Calculated properties

Q: What does r2SCAN give for GaAl2P2Sb (space group Imm2)?
A: The volume per atom is 23.1 Å3/atom.

Q: What does PBEsol give for In3PTe2 (space group I4/mmm)?
A: The volume per atom is 26.1 Å3/atom.

Task: estimate the optB86b-vdW result for BaAuZn3 (space group I4mm).
Answer: volume per atom 22.1 Å3/atom

Q: What does MACE-MPA-0 (machine-learned potential) give for LaGaAl (space group C2/m)?
A: The volume per atom is 23.5 Å3/atom.

Q: What does AM05 give for La2Zn2AsSbO2 (space group P4mm) (+1.6% biaxial strain parallel to (001))?
A: The volume per atom is 19.9 Å3/atom.

Q: What does r²SCAN-L give for YHg2 (space group P6/mmm)?
A: The volume per atom is 24.3 Å3/atom.
When it is measured, the volume is 23.23 Å³/atom (diffraction).

Task: estimate the r²SCAN+SOC result for Li7TaO6 (space group R3) (-2.25% biaxial strain parallel to (11-20)).
Answer: volume per atom 8.9 Å3/atom

Task: estimate the HSE06 result for Ca2ScNbO6 (space group Fm-3m).
Answer: volume per atom 12.7 Å3/atom

Task: estimate the PBEsol result for Li2O (space group Pnma).
Answer: volume per atom 7.6 Å3/atom
Experiment gives Li2O (Fm-3m) a volume of 8.23 Å³/atom (diffraction).

Task: estimate the r²SCAN+SOC result for TaV2C2 (space group Immm).
Answer: volume per atom 11.4 Å3/atom

Q: What does PET-MAD-S 1.6 (machine-learned potential) give for CsKScInCl6 (space group R3)?
A: The volume per atom is 32.0 Å3/atom.

Q: What does SG4 give for AuCd-type NbPt?
A: The volume per atom is 15.9 Å3/atom.